Formula, Space group, Case, Method, Volume [Å³/atom], experimental value
Cu2AuAg, Pmm2, +1% biaxial strain in the (001) plane, DFT (PBEsol), 14.5, -
Si₂GeO₆, C222, +1.6% uniaxial strain along [100], rigid-ion Morse (force field), 15.0, -
MnP-type iron monoarsenide, -, -, MACE-MPA-0 (machine-learned potential), 13.2, volume = 13.81 Å³/atom (diffraction)
Pt2Pd3Ge2Si3, P3m1, -, DFT (PBEsol), 16.7, -